DFT-PBEsol gives PtSn3S7Te in R3m, #160 a computed bandgap of 0.31 eV.
HISS gives the (0 0 1) surface of inverse perovskite Ba3GeO in Pnma, #62 (3.7 Å film) a computed bandgap of 0.23 eV. Experimentally, bulk Ba3GeO (orthorhombic inverse perovskite, Pnma) has a band gap of 0.58 eV (ceramic, 300 K, diffuse reflectance).
DFT (LDA) predicts that the (1 0 1) surface of Zn4Ni5Ir in P4/mmm, #123 (10.4 Å film) has a computed bandgap of 0.00 eV.
DFT-r2SCAN predicts that MnN in I4/m has a computed bandgap of 0.00 eV.
DFT-PBEsol gives TiZr2SiO8 in Pm, #6 a computed bandgap of 2.50 eV.
DFT-HSE06 gives the (0001) surface of Bi8Pd3Pt in R-3, #148 (3.9 Å film) a computed bandgap of 0.00 eV.
DFT-HSE06 gives the (10-10) surface of PdCo2 in P-62m, #189 (7.8 Å film) a computed bandgap of 0.00 eV.
DFT-HSE06 gives the (1 0 0) surface of Mo2WNb in Immm, #71 (9.5 Å film) a computed bandgap of 0.00 eV.